First-principles data

When CoPtNi6Si8 (space group #6) (biaxially strained by -1% in the (001) plane) is calculated with r2SCAN meta-GGA, the atomic volume is 12.1 Å^3/atom. We ran EAM (force field) on WFeNi6 (space group #123) (pressure: 7.5 GPa) and found that its atomic volume is 11.0 Å^3/atom. When Cd6S5Te (space group R3) (at 6 GPa) is calculated with r2SCAN meta-GGA, the atomic volume is 24.6 Å^3/atom. We ran HSE06 hybrid DFT on Zr6GaP2 (space group #189) and found that its atomic volume is 19.2 Å^3/atom. When C12H12Br4CuN2 (space group P-1) is calculated with r²SCAN+rVV10, the atomic volume is 12.0 Å^3/atom. Experiment gives it a volume of 12.62 Å³/atom (120 K, diffraction). When Sb4S3Se2Te (space group P3m1) (-0.75% uniaxial strain along [1-100]) is calculated with rev-vdW-DF2, the atomic volume is 27.2 Å^3/atom. We ran r2SCAN meta-GGA on Fe2P (space group I4/mcm) and found that its atomic volume is 10.9 Å^3/atom. When Fe2P (P-62m) is measured, the volume is 11.46 Å³/atom (diffraction). When MnTaO4 (space group #13) is calculated with PET-OMat-S (machine-learned potential), the atomic volume is 11.4 Å^3/atom.